lithium antimony hexafluoride in R-3 was studied in GGA-PBE, where its volume equals 15.4 A^3/atom.
Within LDA, ZnSiN2 in P3m1 (+2.4% biaxial strain in the (0001) plane) is found to have a volume of 10.5 A^3/atom.
VPbN2 in R-3m was studied in GGA-PBEsol, where its volume equals 12.5 A^3/atom.
Within PET-MAD-S 1.6 (machine-learned potential), SnAs2S2Te2 in I-4m2 is found to have a volume of 25.3 A^3/atom.
Within PBE+D3(BJ), InGaS2 in P-3m1 is found to have a volume of 23.8 A^3/atom.
zinc-blende SiGe ([111] axis strained uniaxially by +2%) was studied in Tersoff (force field), where its volume equals 21.5 A^3/atom.
B2 AuMg in Pm-3m was studied in PET-OMat-S (machine-learned potential), where its volume equals 18.0 A^3/atom. In the lab, AuMg (Pm-3m) shows a volume of 17.31 Å³/atom (diffraction).
Within r²SCAN, SnPbBa2O6 in Fm-3m (pressurized to 6 GPa) is found to have a volume of 14.4 A^3/atom.
silicon(IV) oxide in P6_322 (+0.75% biaxial strain parallel to (11-20)) was studied in Tersoff (force field), where its volume equals 16.5 A^3/atom. Experimentally, unstrained SiO2 (P3221) has a volume of 12.58 Å³/atom (298 K, diffraction).
Within AM05, ZrSiS in P4/nmm (+1.6% uniaxial strain along [100]) is found to have a volume of 16.7 A^3/atom. As measured, unstrained ZrSiS (P4/nmm) has a volume of 16.95 Å³/atom (diffraction).
In2AsSb in P3m1 was studied in PBE+D3, where its volume equals 32.5 A^3/atom.
AlCu2Ag2 in R3m (-0.8% biaxial strain parallel to (0001)) was studied in GGA-PBEsol, where its volume equals 14.3 A^3/atom.
Ca2Rb3Cl7 in I4/mmm was studied in MACE-MPA-0 (machine-learned potential), where its volume equals 33.5 A^3/atom.
Within SCAN, Pb2SSe in P4/mmm (+2.4% biaxial strain in the (001) plane) is found to have a volume of 28.9 A^3/atom.
Within GGA-PBEsol, Zr3HfN4 in Cmmm is found to have a volume of 11.7 A^3/atom.
Within rVV10, GeBiSbTe4 in R3m (+1.6% biaxial strain in the (0001) plane) is found to have a volume of 33.1 A^3/atom.